| compound | space group | case | experiment | method | remark | result |
|---|---|---|---|---|---|---|
| orthorhombic Hf6Mn3Ni2Ir | No. 71 | - | - | r²SCAN | - | formation energy from the elements -0.32 eV per atom |
| tetragonal CaYS2 | No. 123 | - | - | PBEsol | - | mean atomic volume 21.0 Å^3/atom |
| Ti3MoCuNi | I4/mmm | -1% biaxial strain in the (110) plane | - | r²SCAN | without LO-TO splitting | highest optical phonon frequency at Γ 297 cm⁻¹ |
| tetragonal Lu2RhNi | No. 123 | - | - | r²SCAN | - | softest optical mode frequency at q = 0 (negative if unstable) 71.46 cm⁻¹ |
| rhombohedral SrGaB2O6 | No. 148 | -1% equibiaxial strain in (0001) | - | PBEsol | - | electronic DOS in a window of about ±0.2 eV centered on the Fermi energy 0.673 states/eV per atom; strain-induced change in total energy 1.245 meV per atom; average in-plane normal stress (+ tensile, − compressive) -1.948 GPa |
| HgBeZn2S2Se2 | P2 | - | - | HSE06 | - | mean atomic volume 21.3 Å^3/atom |
| monoclinic P4Se4Br3Cl | No. 8 | - | - | PET-MAD-S 1.6+D3(BJ) (machine-learned potential) | - | formation energy from the elements -0.23 eV per atom |
| hexagonal YZr3 | No. 187 | - | - | HSE06 | - | electronic DOS in a window of about ±0.2 eV centered on the Fermi energy 0.812 states/eV per atom; mean Fermi velocity ⟨v_F⟩ 3.048 10⁵ m/s; VRH shear modulus G 46.88 GPa; Hill-averaged Young's modulus 116.9 GPa; C11 145.1 GPa; C12 45.55 GPa |
| TiNb3C2N2 | P4/mmm | - | - | r²SCAN | - | length of lattice vector a 4.404 Å; cell length c 4.419 Å; density 7.335 g/cc; average distance from each atom to its closest neighbor 2.202 Å |
| rhombohedral CsNdO2 | No. 166 | under 2 GPa | - | r²SCAN | - | maximum local spin moment 2.912 μB |
| rhombohedral CdIn2HfO6 | No. 146 | - | - | PBEsol | - | bulk modulus K 161 GPa |
| zircon-type LuVO4 | - | - | band gap = 3.87 eV (luminescence excitation spectra) | B3LYP+SOC | - | computed E_g 4.78 eV |
| tetragonal NiCuIn4 | No. 123 | - | - | HSE06 | - | electronic DOS in a window of about ±0.2 eV centered on the Fermi energy 0.296 states/eV per atom |
| rhombohedral CdScSe2 | No. 166 | - | - | HISS | - | softest optical mode frequency at q = 0 (negative if unstable) 48.19 cm⁻¹ |
| monoclinic LuGaNb2O8 | No. 8 | - | - | WC | doubtful: it includes the strain energy of another functional's geometry | formation energy from the elements -2.85 eV per atom |
| Y2AuGe | Amm2 | - | - | r²SCAN | - | mean atomic volume 23.8 Å^3/atom |